Calculations on ordered Cd0.5Zn0.5Al2O4 [C2/m, monoclinic] with PBE yield an E_f of -2.36 eV/atom.
With LAK, we obtain for scheelite-type silver perrhenate (remark: doubtful: it includes the strain energy of another functional's geometry) an E_f of -1.54 eV/atom. As measured, AgReO4 (I41/a) has a formation enthalpy of -736.38 kJ/mol, or -1.272 eV/atom.
Calculations on ordered In0.8Ga0.2P0.8As0.2 [Cm, monoclinic] with PBE+D3(BJ) (remark: doubtful: it includes the strain energy of another functional's geometry) yield an E_f of -0.21 eV/atom.
Calculations on Mo3Cr3Si2 [R32, rhombohedral] with MACE-MPA-0 (machine-learned potential) yield an E_f of -0.27 eV/atom.
With SevenNet-l3i5 (machine-learned potential), we obtain for an ultrathin sheet of GeGa2Te4 [R3m, rhombohedral] (number of layers: 1) (remark: doubtful: it includes the strain energy of another functional's geometry) an E_f of -0.15 eV/atom.
Calculations on Th4AsP3Te4 [I-42m, tetragonal] with r2SCAN+SOC yield an E_f of -1.34 eV/atom.
Calculations on SnNi3 [Pmmn, orthorhombic] with PBE yield an E_f of -0.18 eV/atom. When SnNi3 (P63/mmc) is measured, the formation enthalpy is -93.8 kJ/mol.
Calculations on ordered W0.5Mo0.5GeSi [Amm2, orthorhombic] with PBE+rVV10L (remark: doubtful: it includes the strain energy of another functional's geometry) yield an E_f of -0.23 eV/atom.
With PBEsol+D3(BJ), we obtain for Cd3HgTe4 [Cm] (remark: doubtful: it includes the strain energy of another functional's geometry) an E_f of -0.21 eV/atom.
With PBEsol, we obtain for NiCoO4 [P2/m, monoclinic] (remark: doubtful: it includes the strain energy of another functional's geometry) an E_f of -0.91 eV/atom.
With PBE, we obtain for Na5SrCaP3 [I-4m2] an E_f of -0.55 eV/atom.
With PBE+D3(BJ), we obtain for InAuSe2 [R3m, rhombohedral] an E_f of -0.21 eV/atom.